Computed values

Q: What does r2SCAN give for dysprosium oxide (Dy<sub>2</sub>O<sub>3</sub>) (space group Ia-3)?
A: The lattice parameter a is 10.599 Å.
In experiments on it, a = 10.667 Å (cubic C-type (bixbyite)).

Q: What does LDA give for spinel mercury chromium sulfide?
A: The Cr spin moment is 2.46 Bohr magnetons.
Measurements on it find an ordered moment of 2.71 μB (for Cr, 4.2 K).

Q: What does revTPSS give for HgTe (space group F-43m)?
A: The formation energy from the elements is -0.11 eV per atom.
As measured, it has a formation enthalpy of -7.6 kcal/mol (298 K).

Task: estimate the PBE result for dicalcium cuprate (Ca<sub>2</sub>CuO<sub>3</sub>) (space group Immm).
Answer: lattice parameter a 3.290 Å, lattice parameter b 3.828 Å and length of lattice vector c 12.178 Å
As measured, it has a = 3.259, b = 3.779, c = 12.239 Å (diffraction, on the paper's own axes).

Q: What does PBE+U give for spinel zinc manganite (remark: without LO-TO splitting)?
A: The ω<sub>max</sub>(Γ) is 623 cm^-1.
When it is measured, the highest zone-centre phonon is 679 cm⁻¹ (tetragonal spinel, ceramic, 300 K, micro-Raman scattering).

Q: What does BLYP give for greenockite (cadmium sulfide)?
A: The ε<sub>s</sub> is 11.0.
When it is measured, the static permittivity is 9.02 (single crystal, 300 K, component for shear acoustic mode).

Task: estimate the B3LYP result for olivine cobalt orthosilicate.
Answer: volume 10.9 A^3/atom
Measurements on it find a volume of 10.51 Å³/atom (2 K, diffraction).

Task: estimate the G0W0 from r2SCAN, plus r2SCAN's shift by spin-orbit coupling result for rock-salt SrS (space group Fm-3m) (on the r2SCAN+rVV10 structure).
Answer: computed smallest valence-to-conduction band separation at the same k-point 4.87 eV
Experimentally, it has a smallest direct gap of 4.83 eV (NaCl type, single crystal, 2 K, direct gap at X point).

Task: estimate the r2SCAN result for delafossite copper aluminum oxide (space group R-3m).
Answer: atomisation energy per atom 5.58 eV per atom

Task: estimate the RPA result for rhombohedral Bi2Te3 (space group R-3m) (on the r2SCAN+rVV10 structure).
Answer: atomisation energy per atom 2.59 eV per atom
Measurements on it find a cohesive energy of 2.34 eV per atom (heats of formation).

Q: What does MS2 give for lithium iodide (LiI) (space group Fm-3m)?
A: The formation energy from the elements is -1.25 eV per atom.
In experiments on it, the formation enthalpy is -270.08 kJ/mol (single crystal, 298.15 K, solution calorimetry).

Q: What does AM05 give for red lead (Pb<sub>3</sub>O<sub>4</sub>)?
A: The lattice parameter a is 8.925 Å and the length of lattice vector c is 6.692 Å.
In experiments on it, a = 8.815, c = 6.563 Å (tetragonal).

Task: estimate the BLYP result for SrMn2As2 (space group P-3m1) (remark: in its own antiferromagnetic order).
Answer: magnetic moment per atom 0.00 μB/atom

Task: estimate the PBE result for Ge3 Na1 P3 (space group Pmc2<sub>1</sub>).
Answer: computed smallest valence-to-conduction band separation at the same k-point 1.44 eV

Q: What does HSE06 give for alpha-Al2O3 (space group R-3c)?
A: The modulus of elasticity in shear (isotropic) is 164 GPa, the effective isotropic Young modulus Y is 406 GPa, the polycrystalline Poisson's ratio ν is 0.238, the C<sub>11</sub> is 500 GPa, the C<sub>12</sub> is 166 GPa and the C<sub>13</sub> is 122 GPa.
In experiments on it, the shear modulus is 162 GPa (isotropic average), the Young's modulus is 380 GPa (α), the Poisson's ratio is 0.23 (99% Al2O3 ceramic), the C11 is 495 GPa (sapphire (corundum), 298 K), the C12 is 164 GPa (trigonal (-3m), single crystal) and the C13 is 114.7 GPa (sapphire, single crystal, 298 K, pulse-echo and cw resonance).

Q: What does AM05 give for Cd1 Cs1 Te3 Tm1 (space group Cmcm)?
A: The volume is 37.0 A^3/atom.
As measured, it has a volume of 36.54 Å³/atom (293 K, diffraction).

Task: estimate the r2SCAN0 result for Mg3 N4 Si1 Sr1 (space group I4<sub>1</sub>/a).
Answer: computed smallest valence-to-conduction band separation at the same k-point 5.33 eV

Q: What does MS2 give for orthorhombic OsB2 (space group Pmmn)?
A: The modulus of elasticity in shear (isotropic) is 186 GPa, the effective isotropic Young modulus Y is 472 GPa, the polycrystalline Poisson's ratio ν is 0.266, the C<sub>11</sub> is 594 GPa, the C<sub>12</sub> is 187 GPa and the C<sub>13</sub> is 130 GPa.
In the lab, it shows a Young's modulus of 410 GPa (polycrystal, nanoindentation).

Q: What does SCAN give for geversite (platinum diantimonide)?
A: The C<sub>33</sub> is 256 GPa, the C<sub>44</sub> is 60.1 GPa and the C<sub>66</sub> is 60.1 GPa.
When it is measured, the C44 is 59 GPa (pyrite, single crystal, 298 K, ultrasonic pulse-echo).

Q: What does CAM-B3LYP give for rubidium tetrachloroaurate (RbAuCl<sub>4</sub>) (space group C2/c) (using the r2SCAN-rVV10 relaxed structure)?
A: The computed smallest valence-to-conduction band separation at the same k-point is 6.19 eV.

Task: estimate the vdW-DF2 result for defect chalcopyrite mercury indium selenide.
Answer: formation energy from the elements -0.40 eV per atom

Q: What does revPBE give for cubic RbBH4 (space group F-43m)?
A: The lattice parameter a is 7.261 Å.

Q: What does RPBE give for spinel Sn3N4 (space group Fd-3m)?
A: The lattice parameter a is 9.201 Å.
Measurements on it find a = 9.037 Å (γ, spinel).

Task: estimate the r2SCAN's gap plus its shift to 300 K, by r2SCAN's harmonic phonons, and in part a learned potential's expansion of a structure that it relaxed and DFT didn't result for NaInSe2 (space group R-3m) (on the r2SCAN structure).
Answer: computed bandgap 1.30 eV

Q: What does HSEsol give for α-molybdenum trioxide?
A: The highest Γ-point phonon frequency including LO-TO splitting is 1112 cm^-1.

Task: estimate the PBE+D3 result for layered perovskite distrontium ruthenate (space group I4/mmm).
Answer: bulk modulus B 143 GPa

Task: estimate the revPBE+D3 result for cubic rubidium hexabromostannate.
Answer: formation energy from the elements -1.27 eV per atom

Q: What does B3LYP give for cesium hexafluorohafnate (Cs<sub>2</sub>HfF<sub>6</sub>) (space group P-3m1)?
A: The highest Γ-point phonon frequency including LO-TO splitting is 570 cm^-1.

Q: What does r2SCAN+rVV10 give for chromium aluminum carbide MAX phase (space group P6<sub>3</sub>/mmc)?
A: The C<sub>33</sub> is 355 GPa, the C<sub>44</sub> is 133 GPa and the C<sub>66</sub> is 143 GPa.

Task: estimate the rev-vdW-DF2 result for Ag1 As1 Se2 (space group R-3m).
Answer: lattice parameter a 3.909 Å and length of lattice vector c 19.425 Å
As measured, it has a = 3.915, c = 20.376 Å (diffraction).

Q: What does r2SCAN give for uranium diarsenide (UAs<sub>2</sub>) (space group P4/nmm)?
A: The atomisation energy per atom is 4.62 eV per atom.

Q: What does HSE06+D3 give for body-centered cubic tantalum?
A: The lattice parameter a is 3.256 Å.
Experiment gives it a = 3.3 Å (bcc, 298 K).